{"compound": "antiperovskite tetracobalt nitride", "method": "r2SCAN meta-GGA", "D(E) averaged from about 0.4 eV below to about 0.4 eV above EF [states/eV per atom]": 0.869, "electron spin polarization in an energy window around EF [%]": -79.31, "maximum spin magnetic moment on a single atom [μ_B]": 2.106, "measured": "Co4N (Pm-3m): ordered moment 1.43 μB (film, for Co, 300 K, XMCD)"}
{"compound": "ordered PtS₀.₂₅Se₀.₅Te₁.₂₅", "space_group": "No. 156", "system": "neutral V_Se defect (site 2 of 2), 36-atom cell", "method": "rVV10", "D(E) averaged from about 0.4 eV below to about 0.4 eV above EF [states/eV per atom]": 0.423}
{"compound": "TaPtSe5", "space_group": "Cmcm", "method": "HSE06+D3(BJ)", "calculated band gap [eV]": 0.0}
{"compound": "nickel trialuminide", "space_group": "No. 62", "system": "Sn_Ni defect, 1 in 8", "method": "r2SCAN meta-GGA", "unit-cell parameter a [Å]": 6.553, "b [Å]": 7.510, "lattice parameter c [Å]": 4.901, "avg. dopant–NN distance (9 neighbors) [Å]": 2.765, "per-atom volume change ΔV/V0 [%]": 5.297}
{"compound": "PtBr₂I₂", "space_group": "No. 12", "system": "Cr_Pt defect, 1 in 5", "method": "DFT-LDA", "remark": "doubtful: the moment doesn't fit the electron count, so bands are partly filled on this k-mesh", "net magnetic moment of the simulation cell (spin only) [μ_B]": 2.119, "maximum spin magnetic moment on a single atom [μ_B]": 2.849}
{"compound": "1T-titanium disulfide", "space_group": "No. 164", "system": "Pt_Ti defect, 1 in 9", "method": "vdW-DF-cx", "calculated highest occupied to lowest unoccupied eigenvalue gap [eV]": 0.115}
{"compound": "AuK₅Cl₄", "space_group": "No. 12", "system": "Ba_K defect (next to 6 Cl), 1 in 25", "method": "DFT (PBEsol)", "calculated max. energy gap near EF [eV]": 3.200, "calculated highest occupied to lowest unoccupied eigenvalue gap [eV]": 0.000}
{"compound": "ordered In₀.₅Al₀.₅Sb", "space_group": "No. 8", "method": "r2SCAN meta-GGA", "unit-cell parameter a [Å]": 6.413, "b [Å]": 5.640, "lattice parameter c [Å]": 6.416}
{"compound": "chalcopyrite silver indium sulfide", "space_group": "No. 122", "system": "Cd_Ag defect, 1 in 8", "method": "r2SCAN meta-GGA", "ΔE_sub [eV]": 0.0}
{"compound": "In₂Ni₆N(1 1 1)", "space_group": "No. 225", "system": "8.7 Å film", "method": "DFT-LDA", "E_vac − EF [eV]": 4.9}
{"compound": "HgNO₃I", "space_group": "No. 62", "system": "2D slab, 1 layer", "method": "HSE06+D3", "calculated band gap [eV]": 4.1}
{"compound": "InZnPd₄Sc₂", "space_group": "No. 166", "system": "Hf_Sc defect, 1 in 8", "method": "DFT (PBEsol)", "D(E) averaged from about 0.4 eV below to about 0.4 eV above EF [states/eV per atom]": 0.534}